DFT results

Formula  Symmetry  Case  lab value  Functional  Remark  Result
ScGa2Al2N5  R3m  at 2.5 GPa  -  DFT (LDA)  -  m_h* (harmonic average over directions) 0.701 m_0
ZrTi5N6  C2/m  -3% biaxial strain in the (001) plane  -  PET-OMat-S (machine-learned potential)  -  mean atomic volume 9.7 Å^3/atom
Ba2MnMoO6  Fm-3m  +4.5% biaxial strain in the (001) plane  -  DFT-HSE06  -  net spin moment 0.50 Bohr magnetons per atom
SnGe  #119  uniaxially strained by +2.4% along [110]  -  SCAN  -  DOS near E_F (about ±0.2 eV) 0.453 states/eV per atom; ⟨v_F⟩ 12.56 10⁵ m/s
Cr3SnP  P-421m  -  -  DFT-PBEsol  doubtful  a 5.510 Å; lattice constant c 4.820 Å; crystallographic density D_x 6.938 g/cm3; average nearest-neighbor distance 2.337 Å
C15 CaPd2  -  -  -  DFT (LDA)  -  mean atomic volume 17.7 Å^3/atom
rock-salt HgTe  Fm-3m  started as R-3m  HgTe (F-43m): volume = 33.50 Å³/atom (diffraction)  DFT-PBE  -  mean atomic volume 28.9 Å^3/atom
Al2AsSb  #115  -  -  PET-OMat-S (machine-learned potential)  without LO-TO splitting  top zone-centre optical mode 348 cm^-1
SiC  P63/mmc  -  SiC (3C, F-43m): smallest direct gap = 6.0 eV (298 K)  GFN1-xTB (tight binding)  -  theoretical minimum direct band gap 4.148 eV
Mn2SSe  #166  biaxially strained by +4.5% in the (0001) plane  -  SevenNet-0 (machine-learned potential)  without LO-TO splitting  top zone-centre optical mode 229 cm^-1
BiAlO2Te  #107  -  -  DFT-PBE  -  DOS near E_F (about ±0.2 eV) 0.027 states/eV per atom
CrAl2F9  #164  -  -  PBE+U  -  ΔE_f -3.59 eV/atom
CaMgAsBr  #25  -  -  GW (G₀W₀@PBE)  -  theoretical band gap 1.90 eV
Ti3LaB  Pm-3m  -  -  DFT (LDA)  doubtful  DOS near E_F (about ±0.2 eV) 1.426 states/eV per atom
ZrMoN2  #164  -  -  DFT (LDA)  -  DOS near E_F (about ±0.2 eV) 0.352 states/eV per atom
Al2Cu  C2/m  +1% biaxial strain in the (001) plane  unstrained Al2Cu (I4/mcm): volume = 14.96 Å³/atom (diffraction)  DFT-PBE  -  mean atomic volume 14.8 Å^3/atom
Ga3Al2N5  #119  uniaxially strained by -1% along [100]  -  DFT-PBE  -  mean atomic volume 11.3 Å^3/atom
CeLaSb2Te2  P4mm  -1.5% uniaxial strain along [100]  -  DFT-r2SCAN  doubtful  DOS near E_F (about ±0.2 eV) 0.864 states/eV per atom; spin polarization ratio near the Fermi energy 77.96 %
Mg4As2O9  #147  at p = 2 GPa  -  DFT-PBE  -  relative volume variation -1.342 %
HfTiPtSe6  #156  biaxially strained by +1.5% in the (0001) plane  -  PBE+D3(BJ)  -  theoretical band gap 0.00 eV
Ge4SSe3  Imma  -  -  DFT (LDA)  -  ΔE_f -0.24 eV/atom
Al2PAs  #160  uniaxially strained by -0.5% along [0001]  -  DFT-PBEsol  -  mean atomic volume 21.6 Å^3/atom
CoAlO3  #148  at p = 9 GPa  -  DFT-PBEsol  -  mean atomic volume 8.2 Å^3/atom
Ru3O  P-31c  -  -  PET-OMAD-S (machine-learned potential)  -  C44 83.88 GPa
wurtzite BeSe  P63mc  -  BeSe (zincblende, F-43m): density = 4.32 g/cm³ (calculated density)  DFT-PBE  -  a 3.650 Å; lattice constant c 6.019 Å; crystallographic density D_x 4.206 g/cm3; average nearest-neighbor distance 2.240 Å; minimum nearest-neighbour distance for Be 2.240 Å
CoCuIr4O8  #216  -  -  DFT-r2SCAN  -  largest on-site spin moment 2.561 Bohr magnetons
GaScO3  #155  -  -  DFT-PBEsol  -  conduction-band effective mass 0.44 m_0
InSb-I  -  -  highest zone-centre phonon = 184.8 cm⁻¹  PET-OMat-S (machine-learned potential)  without LO-TO splitting  top zone-centre optical mode 161 cm^-1
GaInN2  #156  -  -  DFT-PBEsol  -  mean atomic volume 13.4 Å^3/atom
HfGeZrTiO8  #82  biaxially strained by +0.8% in the (001) plane  -  DFT-PBEsol  -  mean atomic volume 10.5 Å^3/atom
Nb2W3  #69  -  -  DFT-PBEsol  -  mean atomic volume 16.3 Å^3/atom
CdZn3S3Se  #6  biaxially strained by +0.5% in the (001) plane  -  PET-MAD-S 1.6 (machine-learned potential)  -  mean atomic volume 21.9 Å^3/atom